First-principles data

Formula  Space group  Method  Finite-temperature volume V at 300 K (DFT-PBEsol, vibrations included) [Å^3/atom]  experiment
Al5C6N4Si5  P3m1  PBEsol, at 300 K with vibrations  10.66  -
LaPt  Fm-3m  PBEsol, at 300 K with vibrations  26.20  -
NiTi2S4  Fd-3m  PBEsol, at 300 K with vibrations  16.74  -
NaHoIn6  P4/mmm  PBEsol, at 300 K with vibrations  24.56  -
AlPb3Zr5  P63/mcm  PBEsol, at 300 K with vibrations  21.84  -
In2Y  Imma  PBEsol, at 300 K with vibrations  25.14  -
Os4Sb12Sr  Im-3  PBEsol, at 300 K with vibrations  24.05  -
GeSb3Zr5  P63/mcm  PBEsol, at 300 K with vibrations  20.74  -
Be3La2Si3Th  P63/mcm  PBEsol, at 300 K with vibrations  19.49  -
AgAlZn  Pnma  PBEsol, at 300 K with vibrations  15.78  -
Fe3LiNiP12  R-3  PBEsol, at 300 K with vibrations  13.52  -
HfLaP2  R-3m  PBEsol, at 300 K with vibrations  21.46  -
La2Hg2Cd12Zn3  R-3m  PBEsol, at 300 K with vibrations  21.34  -
Al3B4N  Cm  PBEsol, at 300 K with vibrations  9.70  -
LaFePO  P4/nmm  PBEsol, at 300 K with vibrations  15.92  -
Ir3Nb  Pm-3m  PBEsol, at 300 K with vibrations  14.71  volume = 14.75 Å³/atom (diffraction)
EuHfN4Zr2  R3m  PBEsol, at 300 K with vibrations  12.61  -
AgSn3Zr5  P63/mcm  PBEsol, at 300 K with vibrations  21.30  -
Ge2Ni2Tb  I4/mmm  PBEsol, at 300 K with vibrations  15.83  -
Ag7Yb2  Cmcm  PBEsol, at 300 K with vibrations  19.75  -
NZr6  R-3  PBEsol, at 300 K with vibrations  19.99  -
LaNi5P3  Cmcm  PBEsol, at 300 K with vibrations  13.29  volume = 13.62 Å³/atom (diffraction)
As2La3Si2  R-3m  PBEsol, at 300 K with vibrations  25.41  -
NPbPr2  P63/mmc  PBEsol, at 300 K with vibrations  24.25  -